Calculated properties

crystal & space group & system & functional & remark & result & expt. \\
\hline
hexagonal InBi & P6₃/mmc & (112̄0) surface plane, 4.3 Å film & LDA & - & work function φ 4.57 eV & - \\
monoclinic CuGaSSe & Cc & under +0.75% of biaxial strain in the (001) plane ({001} on the underlying tetragonal axes) & PBE & - & calculated largest gap near E_F 0.305 eV; calculated E_LUMO − E_HOMO 0.305 eV & unstrained CuGaSSe (I-42d): optical gap = 1.92 eV (absorption) \\
hexagonal MnB₂ & P6/mmm & neutral interstitial C (Cᵢ), 24-atom cell, B-rich & PBE & not the ground state & formation enthalpy 5.15 eV & - \\
tetragonal Co₃Ni & P4/mmm & (110) surface plane, 5.2 Å film & PBEsol & - & surface energy σ 2.91 J/m2 & - \\
orthorhombic BaCl₂ & - & (010) surface plane, 4.7 Å film & HSE06@PBE & - & calculated smallest direct gap 7.143 eV & - \\
LiAl3 & I4/mmm & (100) surface, 12.1 Å film & r2SCAN & doubtful: it includes the strain energy of another functional's geometry & surface energy σ 0.96 J/m2 & - \\
monoclinic Mg₄As₂BrCl & P2/m & - & PBE & - & mixing energy relative to Mg₂AsBr and Mg₂AsCl in the R3̄m structure 2.615 meV per atom & - \\
monoclinic InSe & C2/m & - & LDA (VWN) & - & calculated smallest direct gap 1.111 eV & InSe (hexagonal layered): smallest direct gap = 1.4 eV \\
rhombohedral Pb₄SnTe₅ & R3̄m & In substitutional on Pb (In_{Pb}) (site 2 of 2), 25% In & r2SCAN & - & unit-cell parameter a 4.527 Å; unit-cell edge length c 56.39 Å; mean distance between the dopant and its 6 nearest neighbours 3.169 Å; atomic volume change ΔΩ/Ω_0 -3.011 % & - \\
hexagonal WS₂ & P6₃/mmc & 2D sheet, 1 layer & r2SCAN & - & electron affinity (EA) 3.85 eV & WS2 (R3m): electron affinity = 3.62 eV (film, 1 layer, inverse photoemission with UPS) \\
tetragonal Si₃Ge & P4̄m2 & - & GFN1-xTB (tight binding) & - & Γ-point frequency of the computational cell's topmost phonon branch 435.4 cm⁻¹; enthalpy of mixing ΔH_mix with respect to pure Fd3̄m germanium and Fd3̄m silicon -71.55 meV per atom & - \\
CuSnO2 & P4mm & - & PBE+D3(BJ) & - & unit-cell parameter a 3.830 Å; unit-cell edge length c 4.241 Å; crystallographic density D_x 5.718 g cm⁻³; ⟨d_NN⟩ 2.025 Å; mean interlayer distance 4.241 Å & - \\
trigonal Ta₂N & P3̄m1 & (101̄0) surface plane, 10.8 Å film & PET-OMat-S (machine-learned potential) & - & surface energy σ 2.69 J/m2 & - \\
C15 MgZn₂ & - & Ga substitutional on Zn (Ga_{Zn}), 1 in 16 & PBE & doubtful & ΔE_sub 0.26 eV & - \\
trigonal ZrSSe & P3m1 & 2D sheet, 3 layers & rev-vdW-DF2 & - & cleavage energy 0.34 J/m2 & - \\
GaAl & Cm & - & MACE-MPA-0 (machine-learned potential) & - & atomic volume 17.3 Å3/atom & - \\
orthorhombic Au₂AgSn & Cmcm & - & PET-OMAD-S (machine-learned potential) & - & formation enthalpy -0.07 eV/atom & - \\
hexagonal K₃P & P6₃/mmc & (0001) surface plane, 19.4 Å film & RPBE & - & valence band maximum below the vacuum level 1.97 eV & - \\
YNbO4 & P21 & (100) surface, 5.1 Å film & SevenNet-0+D3(BJ) (machine-learned potential) & - & surface energy σ 1.12 J/m2 & - \\
Fe2CoNi & P4/mmm & - & MACE-MPA-0 (machine-learned potential) & - & VRH shear modulus G 59.95 GPa; VRH Young's modulus 162.0 GPa; C11 208.2 GPa; C12 182.8 GPa; C13 162.4 GPa; C33 205.2 GPa & - \\
orthorhombic SnSiGe₂ & Fmm2 & - & PBEsol & - & formation enthalpy 0.15 eV/atom & - \\
Zr2Sn2S4Te3Se & - & sheet & PBEsol & - & formation enthalpy -0.73 eV/atom & - \\
PbSnNF & Pmm2 & sheet, 1 layer & rev-vdW-DF2 & - & calculated bandgap 0.31 eV & - \\
rhombohedral RuAu₄ & R3̄m & under +1.5% of biaxial strain in the (0001) plane ({111} on the underlying cubic axes) & WC & - & near-Fermi-level density of states (DOS, window half-width ≈ 0.4 eV) 0.721 states/eV per atom; near-E_F spin polarization -1.60 %; largest single-site spin moment (m_max) 0.785 μ_B & - \\